Computed values

Compound	Space group	Case	measured	Theory	Result
CrTaTi	#74	-	-	MACE-MPA-0 (machine-learned potential)	bulk elastic modulus 167 GPa
Cd₂Cs₂KMg₂RbSb₄	#42	-1.2% uniaxial strain parallel to [100]	-	DFT-PBEsol	elastic strain energy 0.701 meV per atom; uniaxial tensile stress (negative in compression) -0.554 GPa
BrCuHgI	#156	-	-	PET-OMat-S (machine-learned potential)	C44 2.22 GPa; polycrystalline Poisson's ratio ν (Hill average) 0.406; longitudinal acoustic velocity (polycrystalline average) 2.121 km/s; shear sound speed (polycrystalline) 0.844 km/s; Debye temperature from elastic constants 88.53 K
Ga₃In₂P₂Sb₃	#160	-	-	DFT-r2SCAN	cell parameter a 4.270 Å; lattice parameter c 52.56 Å; D_calc 5.199 g/cm³; mean NN distance 2.566 Å
B2 NiTi	Pm-3m	at 16 GPa	NiTi (P21/m) at ambient pressure: volume 13.70 Å³/atom (diffraction)	DFT-r2SCAN	V/N 12.3 A^3/atom
AuInGeSe2S2	C2	-0.8% uniaxial strain along [100]	-	DFT-HSE06	calculated Eg (direct) 1.764 eV; elastic strain energy 0.419 meV per atom; uniaxial tensile stress (negative in compression) -0.609 GPa
CuFe₂Hf₃	#123	-	-	DFT-PBEsol	V/N 15.5 A^3/atom
Fe₄GeMn₂Si	#123	-	-	SevenNet-0 (machine-learned potential)	lowest zone-center optical phonon frequency (negative if imaginary) 88.54 1/cm
SrCaAg2O4	C2/m	-	-	DFT-HSE06	calculated energy gap 1.57 eV
Al₃AsN₂	#36	biaxially strained by +2.25% in the (001) plane	-	DFT-r2SCAN	CBM effective mass 0.34 mₑ
CdGeMg	#216	+2.25% strain along the [111] axis, no transverse cell relaxation	-	DFT-HSE06	elastic strain energy 3.736 meV per atom; uniaxial tensile stress (negative in compression) 2.302 GPa
Cu₂Rb₂STe	#38	-	-	PET-MAD-S 1.6 (machine-learned potential)	V/N 34.2 A^3/atom